Calculations on intermetallic La2PdZn2 in C2/m, monoclinic with PET-OMAD-S (machine-learned potential) yield a volume of 22.0 Å³ per atom.
Calculations on the cadmium vanadium aluminum oxide CdVAlO4 in Imma, orthorhombic with HISS yield a volume of 10.9 Å³ per atom.
With GGA-PBEsol, we obtain for orthorhombic CaZrO3 in Pnma a volume of 12.7 Å³ per atom. Experimentally, CaZrO3 (Pnma) has a volume of 12.87 Å³/atom (diffraction).
Calculations on the cesium rubidium indium iodide CsRbIn2I6 in Cm, monoclinic with r²SCAN yield a volume of 54.5 Å³ per atom.
With GGA-PBEsol, we obtain for YGeS in P4/nmm, tetragonal a volume of 20.2 Å³ per atom.
Calculations on intermetallic RhPt2Ga2 in P-3m1, trigonal with r2SCAN+SOC yield a volume of 15.4 Å³ per atom.
Calculations on intermetallic Sr4ZnIn in P4/mmm, tetragonal (uniaxial strain ε = -1.2% along [001]) with SevenNet-0 (machine-learned potential) yield a volume of 39.7 Å³ per atom.
Calculations on BaSr2Pb3Se4S2 in C2 with r2SCAN0 yield a volume of 30.0 Å³ per atom.
With r2SCAN+D3(BJ)-ATM, we obtain for Zr2SiGeO8 in I-4m2, tetragonal a volume of 11.3 Å³ per atom.
With GGA-PBEsol, we obtain for intermetallic RhPt4Al5 in P4/m, tetragonal a volume of 14.1 Å³ per atom.
With HISS, we obtain for Mg2ZnCd3Se4Te2 in Cm, monoclinic a volume of 28.9 Å³ per atom.
Calculations on MgPd3Pt2 in P-3m1 with HSE06 yield a volume of 15.2 Å³ per atom.
With AM05, we obtain for ε-tetramanganese nitride (external pressure of 3 GPa) (remark: doubtful) a volume of 9.9 Å³ per atom. As measured, Mn4N (Pm-3m) at ambient pressure has a volume of 11.57 Å³/atom (diffraction).
Calculations on SrMn2NAs in Cmcm with GGA-PBEsol yield a volume of 14.9 Å³ per atom.
Calculations on intermetallic Mg3ZrTi2Pd6 in Immm, orthorhombic with r²SCAN yield a volume of 16.2 Å³ per atom.
With r²SCAN, we obtain for SrCaSSe in R3m, rhombohedral a volume of 26.9 Å³ per atom.
With PET-OMAD-S (machine-learned potential), we obtain for ordered CdS0.5Se0.5 in P-4m2, tetragonal (+4.5% (110) biaxial strain) a volume of 26.8 Å³ per atom.
With HSE06, we obtain for strontium metaplumbate in R-3, rhombohedral a volume of 15.8 Å³ per atom. Experiment gives SrPbO3 (Pnma) a volume of 14.54 Å³/atom (diffraction).
With PET-OMAD-S (machine-learned potential), we obtain for intermetallic CaMgAgLa in Imm2, orthorhombic a volume of 27.7 Å³ per atom.
With PET-OMat-S (machine-learned potential), we obtain for LaAlPAs in Cm, monoclinic a volume of 26.3 Å³ per atom.
With GGA-PBEsol, we obtain for the tantalum tin selenide TaSnSe2 in P-6m2, hexagonal a volume of 22.9 Å³ per atom.
With PET-OMAD-S (machine-learned potential), we obtain for AgBS2 in I-42d, tetragonal a volume of 15.7 Å³ per atom.
Calculations on the magnesium zinc selenide MgZn2Se3 in P3m1, trigonal with optB86b-vdW yield a volume of 24.1 Å³ per atom.
Calculations on Ca3ZnN2O in P4/mmm, tetragonal with revTPSS yield a volume of 15.4 Å³ per atom.